First-principles data

molybdite (molybdenum(VI) oxide), 2D form, 2L by vdW-DF2 → calculated band gap 1.6 eV; vs experiment: bulk MoO3 (orthorhombic alpha-MoO3, Pnma): band gap 3.2 eV
AuMnSb (F-43m), point defect Fe(Mn), sublattice concentration 1/8 by PET-OMat-S (machine-learned potential) (remark: not the ground state) → substitution energy 1.0 eV
CuMg (P4mm), neutral point defect V(Cu) (13-fold site), 24-atom host supercell, Cu-rich regime by DFT (PBEsol) → defect formation energy 0.9 eV
Cu3Au-type Rh3Hf, (111) slab, film 11.2 angstroms in thickness by r2SCAN meta-GGA → work function 4.5 eV
omega-phase titanium by DFT (PBEsol) → lattice constant a 4.506 Å, lattice constant c 2.796 Å; vs experiment: a = 4.62, c = 2.829 Å (300 K, X-ray diffraction)
rock-salt zirconium nitride by optB88-vdW → density of states within about 0.2 eV of the Fermi level 0.328 states/eV per atom, mean Fermi velocity 10.29 10⁵ m/s
YTaO4 (I-4m2), (100) surface, 8.0 Å film by HSE06 hybrid DFT → electron affinity 2.6 eV
GeSi2N4 (Imma), C substituting for N (next to 1 Ge and 3 Si), 1 in 16 by HSE06 hybrid DFT → calculated widest gap near the Fermi level 1.006 eV, calculated gap between filled and empty levels 0.810 eV, net spin moment of the cell 1 μB, largest spin moment on one atom 0.319 μB